compound	symmetry	method	heat of formation [eV per atom]	experiment
RhGe	Pnma	r2SCAN meta-GGA	-0.56	formation enthalpy = -113.8 kJ/mol (direct synthesis calorimetry)
Ba2Re2O9	Pnma	r2SCAN meta-GGA	-2.37	-